Simulation summary

compound; space group; case; functional; calculated band gap [eV]; lab value
Hf2SSe3; Cm; -; LDA; 0.32; Hf2SSe3 (alloy, P-3m1): band gap 1.35 eV (300 K, optical absorption edge)
MgZnO2; Cmmm; -1.6% biaxial strain in the (001) plane; HSE06@PBE; 3.64; MgZnO2 (alloy, P63mc): band gap 4.5 eV (film)
Ge2N2O; Cmc2_1; -; HSE06@PBE; 4.27; -
Ag2Cu3NiSn2; Amm2; +2% biaxial strain in the (001) plane; PW91; 0.00; -